Simulation summary

Formula, Symmetry, System, Method, Remark, Result, experiment
RhTaGe, F4̄3m, -, r²SCAN, doubtful, hole eff. mass (directional harmonic avg.) 0.580 mₑ, -
Zr₂N₂Se, P6₃/mmc, at 4 gigapascals, r²SCAN, -, wavenumber of the lowest-lying optical phonon at the Brillouin zone centre (negative if imaginary) 76.72 cm^-1, -
Ta2W, I4/mmm, -, HSE12s, -, density of states within about 0.2 eV of the Fermi energy 0.771 states/eV per atom; average electron speed at the Fermi level 6.179 10⁵ m/s, -
MoHfGe, Pnma, "ε_biax = +4.5% in the (100) plane, all other strains zero", HSE, -, computed Eg 0.0 eV, -
magnesium germanium nitride, R3̄m, -, r²SCAN, -, hole eff. mass (directional harmonic avg.) 0.995 mₑ, -
BAl₄AsSb₄, R3m, -, GGA-PBEsol, without LO-TO splitting, highest phonon wavenumber at q = 0 (without LO–TO splitting) 543 cm^-1, -
InScTe₃, Cmc2₁, -, r2SCAN+D3(BJ), -, conduction-band effective mass 0.48 mₑ, -
CdZn3SeS2Te, Cm, -, GGA-PBEsol, -, vt (polycrystal) 2.119 km/s; ΘD (elastic) 247.4 K, -
VInO₂, R3̄m, +4.5% [0001]/[11̄00] shear strain, GGA-PBEsol, -, wavenumber of the lowest-lying optical phonon at the Brillouin zone centre (negative if imaginary) 50.34 cm^-1, -
Lu2Hf2O5Se2, I4/mmm, -, GGA-PBEsol, -, heat of formation -3.0 eV atom⁻¹, -
Zn₄HfCd, P6/mmm, -, PET-OMAD-S (machine-learned potential), -, Voigt–Reuss–Hill shear modulus 37.94 GPa; Young's modulus E in the Hill approximation 99.72 GPa; elastic tensor component C11 175.4 GPa; elastic tensor component C12 56.22 GPa; elastic tensor component C13 48.49 GPa; elastic tensor component C33 150.1 GPa, -
Sr₄Te₃, R3̄m, -, PET-MAD-S 1.6 (machine-learned potential), -, V/N 42 Å^3/atom, -
TlHCl, I4/mmm, -, WC, -, wavenumber of the lowest-lying optical phonon at the Brillouin zone centre (negative if imaginary) 25.75 cm^-1, -
ZnCoRuHf, F4̄3m, -, OFR2, -, heat of formation -0.3 eV atom⁻¹, -
Ca3Zn2P4, C2/m, -, GGA-PBEsol, without LO-TO splitting, highest phonon wavenumber at q = 0 (without LO–TO splitting) 419 cm^-1, -
α-gallium sesquioxide, R3̄c, under uniaxial strain of +3% in the [11̄00] direction, GGA-PBEsol, -, computed minimum direct band gap 2.759 eV, "unstrained Ga2O3 (α (corundum), R-3c): smallest direct gap 5.3 eV"
Co2AlGe2, P-3m1, +2% biaxial strain in the (0001) plane, PET-OMat-S (machine-learned potential), -, strain energy Es 7.812 meV per atom; mean in-plane stress σ∥ (positive = tensile) 4.357 GPa, -
CuNi₂Zr, P4/mmm, -, MACE-MPA-0 (machine-learned potential), -, V/N 14 Å^3/atom, -
ZnSrP, C2/m, at the lattice parameters of CaZnP, r²SCAN, without LO-TO splitting, highest phonon wavenumber at q = 0 (without LO–TO splitting) 319 cm^-1, -
C49 hafnium digermanide, -, "biaxial ε∥ = -3%, (010) plane", r²SCAN, -, V/N 17 Å^3/atom, unstrained HfGe2 (Cmcm): volume 18.03 Å³/atom (diffraction)
CaIn2Zn2, Fmmm, -, GGA-PBEsol, -, density of states within about 0.4 eV of the Fermi energy 0.378 states/eV per atom; maximum zone-centre phonon frequency ω_max of the modelled cell 241.3 cm^-1, -
ZnInScSe₃, Cmcm, "ε_biax = +2% in the (010) plane, all other strains zero", HSE, -, computed minimum direct band gap 2.065 eV; strain energy Es 5.739 meV per atom; mean in-plane stress σ∥ (positive = tensile) 1.745 GPa, -
Cr₂WNb, Fm3̄m, -, GGA-PBEsol, without LO-TO splitting, highest phonon wavenumber at q = 0 (without LO–TO splitting) 286 cm^-1, -
NiIr₂CoSi₂, I4̄, -, GGA-PBEsol, -, density of states within about 0.4 eV of the Fermi energy 0.803 states/eV per atom; Voigt–Reuss–Hill shear modulus 69.62 GPa; Young's modulus E in the Hill approximation 189.7 GPa; maximum zone-centre phonon frequency ω_max of the modelled cell 466.0 cm^-1; mixing energy relative to Ir₃NiSi₂ and Co₃NiSi₂ in the P4̄m2 structure 20.36 meV per atom; Poisson's ratio (Hill) 0.362, -